Calculated properties

DFT (PBEsol) predicts that MoRu3Si4 [P-6m2] has a volume of 13.4 Å³ per atom.
PBE+D3(BJ) predicts that a sheet of PtNiSe2 [R3m] (2 layers) (remark: doubtful) has a work function of 5.03 eV.
DFT-LDA predicts that the point defect O_N (site 1 of 8) in ordered Ge0.5Si2.5N4 [Pm, no. 6] (substituted fraction x = 1/24) has a substitution energy of 0.82 eV.
DFT (PBEsol) predicts that the (100) surface plane of Hf2CSi [Pmn21, no. 31] (film thickness 4.8 Å) has a work function of 3.63 eV.
SevenNet-0 (machine-learned potential) predicts that scandium gallium tantalum oxide (ScGaTa2O8) [Cm, no. 8] has a volume of 13.1 Å³ per atom.
DFT (PBEsol) predicts that the (001) surface plane of lacunar spinel GaNb4Se8 (film thickness 15.5 Å) has a work function of 4.89 eV.
SevenNet-0 (machine-learned potential) predicts that the point defect F_O (site 2 of 2) in ordered Ge0.5Si0.5O2 [C2221, no. 20] (substituted fraction x = 1/16) has a substitution energy of 0.93 eV.
DFT (PBEsol) gives In3Al2As5 [Imm2] a longitudinal speed of sound in a polycrystal of 4.567 km/s, a transverse speed of sound in a polycrystal of 2.510 km/s and an elastic Debye temperature of 281.7 K.
DFT (PBEsol) predicts that the (010) surface plane of hafnium palladium silicide (HfPdSi) [Pnma, no. 62] (film thickness 7.7 Å) has a surface energy of 2.53 J/m².
In experiments on NiAl (Pm-3m), the volume is 11.96 Å³/atom (diffraction). MEAM (force field) predicts that B2 NiAl has a volume of 11.9 Å³ per atom.
DFT (PBEsol) predicts that ordered Cd0.8Zn0.2Se0.6S0.4 [Cm, no. 8] has a mean distance from S to its 4 nearest neighbours of 2.489 Å and a mean distance from Se to its 4 nearest neighbours of 2.588 Å.
DFT-LDA gives the point defect Ni_Al (next to 1 As and 3 P) in ordered Ga0.6Al0.4P0.6As0.4 [Cm, no. 8] (substituted fraction x = 1/6) (remark: doubtful: it includes the strain energy of another functional's geometry) a substitution energy of 2.35 eV.
Experimentally, TiO (phase not stated) has a work function of 4.7 eV (photoemission spectroscopy). DFT (PBEsol) predicts that the (010) surface plane of monoclinic TiO (film thickness 4.1 Å) has a work function of 2.75 eV.
DFT (PBE) predicts that the (11-20) surface plane of α-AlH3 (film thickness 6.7 Å) has an electron affinity of 4.23 eV.
DFT (PBE) predicts that a two-dimensional structure of platinum palladium sulfide (PtPdS4) [P2/m, no. 10] (1L) has an ionization energy of 6.12 eV.
DFT-LDA gives the point defect Ge_Ga (site 1 of 4) in ordered GaTe0.5Se0.25S0.25 [P3m1, no. 156] (substituted fraction x = 1/16) a calculated gap between filled and empty levels of 0.000 eV.
DFT (PBE) gives the (100) surface plane of MnP-type PdGe (film thickness 5.9 Å) a surface energy of 1.24 J/m².
r2SCAN meta-GGA predicts that SnGe4Si7 [Cm, no. 8] has a lattice constant a of 20.59 Å, a lattice constant b of 3.960 Å, a lattice constant c of 6.870 Å and a β of the conventional cell of 109.5 °.
r2SCAN meta-GGA gives a neutral Cl-on-Ga antisite in a sheet of TiGaCl6 (32-atom cell) (remark: doubtful: the cell isn't fully relaxed) a work function of 5.78 eV.
DFT (PBE) gives Sr2NF [R-3m] (remark: without LO-TO splitting) a highest zone-center phonon of 413 cm⁻¹.
As measured, HgIn2Se4 (I-4) has a volume of 28.00 Å³/atom (diffraction). PW91 predicts that mercury indium selenide (HgIn2Se4) [C2, no. 5] has a volume of 30.3 Å³ per atom.
vdW-DF-C09 predicts that ordered Mg0.5Zn0.5I2 [P2/m, no. 10] has a calculated band gap of 2.06 eV.
SCAN gives ruthenium iridium oxide (RuIr3O8) [Cmmm, no. 65] a density of states within about 0.4 eV of the Fermi level of 0.449 states/eV per atom.
DFT-LDA predicts that a neutral vanadium self-interstitial in bismuth vanadium nitride (Bi3V3N8) [Pm, no. 6] (28-atom host supercell) has a net spin moment of the cell of 0.988 μB and a largest spin moment on one atom of 0.335 μB.
r2SCAN meta-GGA predicts that ordered Hf0.25Ti0.75N [C2/m, no. 12] has a lattice constant a of 5.296 Å, a lattice constant b of 3.059 Å, a lattice constant c of 10.09 Å, a density of 7.803 g/cm³, a mean distance to the nearest neighbour of 2.149 Å and a mean distance from Hf to its 6 nearest neighbours of 2.204 Å.
DFT (PBE) predicts that the (100) surface plane of Hg2MgSTe2 [Imm2, no. 44] (film thickness 6.7 Å) (remark: doubtful: it includes the strain energy of another functional's geometry) has a surface energy of 0.23 J/m².
HSE06@PBE gives ZnSiN2 [P3m1, no. 156] a calculated band gap of 2.25 eV.
SevenNet-l3i5 (machine-learned potential) predicts that the (100) surface plane of TiMo intermetallic [Cmmm, no. 65] (film thickness 9.5 Å) has a surface energy of 2.13 J/m².
DFT (PBEsol) gives the (11-20) surface plane of MnCo intermetallic [P-6m2, no. 187] (film thickness 3.7 Å) (remark: doubtful) a surface energy of 3.68 J/m².
DFT (PBE) gives the (001) surface of B20 NiSi [P213] (4.5 Å film) a mean distance to the nearest neighbour of 2.300 Å, a distance between the film's outermost nuclei of 2.853 Å and a shortest distance between two atoms of 2.282 Å.
DFT-LDA predicts that hafnium telluride (HfTe2) [P63mc, no. 186] has a density of states within about 0.2 eV of the Fermi level of 0.318 states/eV per atom.
r2SCAN meta-GGA gives the point defect O_N in Na2NBr [P-6m2, no. 187] (substituted fraction x = 1/8) a substitution energy of -2.04 eV.